Calculated properties

When LaMnO3 (Pnma) is measured, the formation enthalpy is -1425 kJ/mol (298.15 K, experimental standard enthalpy). r2SCAN meta-GGA gives LaMnO3 (space group Pnma) an E_f of -3.01 eV per atom. r2SCAN meta-GGA predicts that trigonal CaSiTeO6 (space group P312) has an E_f of -2.31 eV per atom. r2SCAN meta-GGA predicts that TaNiGa (space group F-43m) has an E_f of -0.40 eV per atom. DFT (PBEsol) predicts that cubic LiMg4Cu4Ge4 (space group P-43m) has an E_f of -0.19 eV per atom.